Rb2Na (11-22) (P6_3/mmc, #194) was studied in r2SCAN+rVV10 (remark: perhaps lowered by a distortion), where its surface energy equals 0.10 J/m2.
Within r2SCAN meta-GGA, TiTa3Si2 (F222, #22) is found to have a density of 11.27 g/cm³, an energy above competing phases of 10 meV/atom, a cohesive energy of 6.96 eV/atom and a states at Fermi level of 0.65 per eV per atom.
SiAs (R3m, #160) was studied in HSE06+D3, where its theoretical band gap equals 0.38 eV. When SiAs (C2/m) is measured, the band gap is 1.45 eV (powder, diffuse reflectance).
Ag3RhF6 (C2/m, #12) was studied in r2SCAN meta-GGA, where its energy of formation equals -1.46 eV/atom.
Within r2SCAN meta-GGA, MgNi2Ga (Fm-3m) is found to have a density of 7.03 g/cm³, an energy above competing phases of 42 meV/atom, a cohesive energy of 3.76 eV/atom and a states at Fermi level of 0.56 per eV per atom.
Within r2SCAN+rVV10, SrSnAs (P4/nmm, #129) is found to have a bulk modulus of 44 GPa.
K7Na8MoC16 (Pm) was studied in r2SCAN meta-GGA, where its largest atomic moment equals 2.18 μB and its magnetisation equals 0.09 T.
wurtzite MgTe was studied in r2SCAN+rVV10, where its shear modulus equals 13 GPa and its Young's modulus equals 34 GPa.
Within r2SCAN meta-GGA, Co3Ni2Pt (C2, #5) is found to have a largest atomic moment of 2.04 μB, a magnetisation of 1.26 T, a size of the spin polarisation at Fermi level of 67 % and a lead of parallel spins over the best other order of 34 meV per magnetic atom.
KCu3Zr2O6 (C2/m, #12) was studied in HSEsol, where its volume equals 14.4 Å³/atom.
W24N47Br (P1, #1) was studied in r2SCAN meta-GGA, where its theoretical band gap with spin-orbit coupling equals 0.49 eV.
Within r2SCAN meta-GGA, NiHfS2 (P2_1/m, #11) is found to have a net moment of 0.00 μB/atom.